vdW-DF-cx run on TaRuO4 [#14] (remark: doubtful) finished: DOS within ~0.4 eV of EF = 0.530 states/eV per atom, electron spin polarization in an energy window around EF = -45.23 %
SevenNet-l3i5 (machine-learned potential) run on HfWN2 [#187], (10-10) plane strained biaxially by +1% finished: strain-induced change in total energy = 3.372 meV/atom, ⟨σ∥⟩ (tension positive) = 4.951 GPa
PBE+D3(BJ) run on IrPtS2Te2 [Cm] finished: lattice constant a = 11.69 Å, unit-cell parameter b = 3.774 Å, unit cell dimension c = 6.570 Å, density = 9.781 g/cc, mean nearest-neighbour distance = 2.498 Å, lattice angle β of the conventional cell = 124.2 degrees
LDA run on SnBi4Te7 [#164], (0001) plane strained biaxially by +1.5% finished: mean atomic volume = 33.1 Å3/atom
PBEsol run on CaCu5-type LaCo5 [P6/mmm], -0.8% biaxial strain in the (11-20) plane finished: mean atomic volume = 13.7 Å3/atom; vs measured: unstrained LaCo5 (P6/mmm): volume 14.96 Å³/atom (diffraction)
PBE+D4 run on wurtzite CdS finished: CBM effective mass = 0.13 m_e; vs measured: electron mass 0.21 m_e (wurtzite, 300 K)
PET-OMAD-S (machine-learned potential) run on Ga4Al4P7As [#156], ε_[0001] = +1%, uniaxial finished: mean atomic volume = 20.7 Å3/atom
PBE+U run on Ag2CoInF7 [#74] finished: formation energy = -2.13 eV per atom
PBE run on Sc2O2Te [#139], ε_[001] = +2%, uniaxial finished: average transverse strain = -0.261 %
r²SCAN run on Ga5AlAs6 [#8], (001) plane strained biaxially by -1% finished: CBM effective mass = 0.10 m_e
PBE+U run on AgVS2O8 [C2/m] finished: formation energy = -1.85 eV per atom
LDA run on Ta4Ru2N3 [#12], fixed Ta4Nb2N3 cell finished: DOS within ~0.2 eV of EF = 0.662 states/eV per atom
PBEsol run on YScTa2O8 [#3], ε_[010] = +1.6%, uniaxial finished: mean atomic volume = 12.2 Å3/atom
optB88-vdW run on Co5Rh [#25], fixed Ru5Rh cell finished: magnetization M = 1.58 Bohr magnetons per atom
PBE+D3(BJ) run on BiVC2 [P63mc], +1.2% biaxial strain in the (0001) plane finished: mean atomic volume = 16.7 Å3/atom
MACE-MPA-0 (machine-learned potential) run on Y2CrCoO6 [#187] finished: mean atomic volume = 12.7 Å3/atom
LDA run on Ag6SnSb [#25] finished: DOS within ~0.2 eV of EF = 0.258 states/eV per atom
PBEsol run on Li2VNbO6 [#146] finished: orientationally averaged effective hole mass (harmonic average) = 2.373 m_e
LAK run on wurtzite CdSe [#186], ε_[0001] = +1.5%, uniaxial finished: strain-induced change in total energy = 1.350 meV/atom, σ_uniaxial (tensile > 0) = 1.034 GPa
PBEsol run on Hf3TaC4 [#166] finished: DOS within ~0.2 eV of EF = 0.226 states/eV per atom
HSE06 run on CdHgZn2S4 [#156], -3% biaxial strain in (0001), no Poisson relaxation finished: computed direct gap Eg,dir = 1.736 eV
PBE+D3(BJ) run on GaB3N2Sb2 [Cm] finished: density = 5.220 g/cc, mean nearest-neighbour distance = 1.752 Å, lattice constant a = 16.57 Å, unit-cell parameter b = 2.696 Å, unit cell dimension c = 5.637 Å, lattice angle β of the conventional cell = 109.3 degrees
GFN1-xTB (tight binding) run on Ga2AlP3 [Cc] finished: mean atomic volume = 22.1 Å3/atom
r²SCAN run on PtGe3Se3Te [#123], ε_[110] = -1%, uniaxial finished: mean atomic volume = 21.4 Å3/atom
r²SCAN run on PdSiAs [F-43m] finished: mean atomic volume = 17.7 Å3/atom
LDA run on CuGaBr4 [#12] finished: min. optical phonon freq. at Γ (imag. as negative) = 52.40 cm-1
PET-OMat-S (machine-learned potential) run on TiTaRuAl [#99] finished: Hill shear modulus = 64.68 GPa, polycrystalline Young's modulus (Hill) = 170.3 GPa, C11 = 298.5 GPa, C12 = 82.48 GPa, C13 = 129.6 GPa, C33 = 159.7 GPa
PBE run on LuGaO3 [#194], (11-20) plane strained biaxially by -1.6% finished: out-of-plane strain ε⊥ for the (11-20) orientation = 1.655 %
PBEsol run on Fe3AlB [#221] finished: C44 = 74.67 GPa, largest local spin magnetic moment μ_spin = 1.359 Bohr magnetons
r²SCAN run on WSiC2 [#156], (0001) plane strained biaxially by -2.4% (remark: doubtful: it includes the strain energy of another functional's geometry) finished: strain-induced change in total energy = 30.17 meV/atom
rigid-ion Morse (force field) run on cubic SrTiO3 [Pm-3m], -1.5% uniaxial strain along [001], other dimensions held finished: min. optical phonon freq. at Γ (imag. as negative) = 174.9 cm-1
GFN1-xTB (tight binding) run on hcp Ru, (0001) plane strained biaxially by +0.5% finished: strain-induced change in total energy = 1.122 meV/atom, ⟨σ∥⟩ (tension positive) = 2.260 GPa